Within PBEsol, L10 NiCu (space group #123) is found to have a mean atomic volume of 10.8 Å3/atom. Within MACE-MPA-0 (machine-learned potential), layered perovskite Sr2MoO4 (space group I4/mmm) is found to have a mean atomic volume of 14.8 Å3/atom. Within MACE-MPA-0 (machine-learned potential), Cu1 Fe1 (space group #166) is found to have a mean atomic volume of 11.9 Å3/atom. Within r2SCAN, Mo1 O4 W1 (space group #65) (+0.75% strain applied along the [010] axis) is found to have a mean atomic volume of 11.0 Å3/atom. Experiment gives K4ZnP2 (R-3m) a volume of 34.53 Å³/atom (diffraction). Within PET-OMat-S (machine-learned potential), K4ZnP2 (space group R-3m) is found to have a mean atomic volume of 35.0 Å3/atom. Fe2 H2 Hf1 Ti1 (space group #38) was studied in MACE-MPA-0 (machine-learned potential), where its mean atomic volume equals 10.2 Å3/atom. Within LDA, Mo1 S4 Sn1 (space group #187) is found to have a mean atomic volume of 18.7 Å3/atom. Hf1 Mo1 N3 Zr1 (space group #107) was studied in MACE-MPA-0 (machine-learned potential), where its mean atomic volume equals 11.5 Å3/atom. C6 Ta5 V1 (space group #164) (-1.5% strain applied along the [112̄0] axis) was studied in PBE, where its mean atomic volume equals 10.8 Å3/atom. Measurements on O3 Pb1 Se1 (P21/m) find a volume of 15.93 Å³/atom (diffraction). Within r2SCAN+rVV10, O3 Pb1 Se1 (space group #11) is found to have a mean atomic volume of 15.5 Å3/atom. CsTlF3 (space group Fm-3m) was studied in PBEsol, where its mean atomic volume equals 21.2 Å3/atom. Within PET-OMat-S (machine-learned potential), Co3 Pt1 Si8 (space group #12) is found to have a mean atomic volume of 13.6 Å3/atom. Experiment gives PbTiO3 (P4mm) a volume of 12.66 Å³/atom (90 K, diffraction). cubic perovskite PbTiO₃ was studied in PBE+U, where its mean atomic volume equals 12.8 Å3/atom. Within rev-vdW-DF2, Br3 Cr1 In1 (space group #14) is found to have a mean atomic volume of 28.2 Å3/atom. Within PBEsol, Mo3 W1 (space group #51) (+3.6% strain applied along the [001] axis) is found to have a mean atomic volume of 15.7 Å3/atom. Sc2Ge2Te5 (space group P-3m1) (+1.2% uniaxial strain along [11-20]) was studied in rev-vdW-DF2, where its mean atomic volume equals 28.7 Å3/atom. Ag2 Au1 Cu2 In7 (space group #3) (under 4 GPa) was studied in PBEsol, where its mean atomic volume equals 19.0 Å3/atom. Ga3 In2 Sc3 (space group #187) was studied in LDA, where its mean atomic volume equals 19.7 Å3/atom. Within r2SCAN, Ge3 N8 Si3 (space group #6) (under biaxial strain of +0.8% in the (001) plane) is found to have a mean atomic volume of 11.5 Å3/atom. Ag1 Al1 (space group #166) (+0.8% strain applied along the [0001] axis) was studied in SevenNet-0 (machine-learned potential), where its mean atomic volume equals 17.0 Å3/atom. Within PBE, Hf2 S8 Ti1 Zr1 (space group #121) is found to have a mean atomic volume of 20.4 Å3/atom. Within PBE+D3(BJ), Br1 I2 Pb1 Rb1 (space group #47) (under 8 GPa) is found to have a mean atomic volume of 33.3 Å3/atom. Au1 Cu3 Sn4 (space group #10) (+1.5% strain applied along the [100] axis) was studied in SevenNet-l3i5 (machine-learned potential), where its mean atomic volume equals 20.5 Å3/atom. Measurements on C1 Si1 (R3m) find a volume of 10.33 Å³/atom (diffraction). Within PBE, C1 Si1 (space group #194) is found to have a mean atomic volume of 8.5 Å3/atom.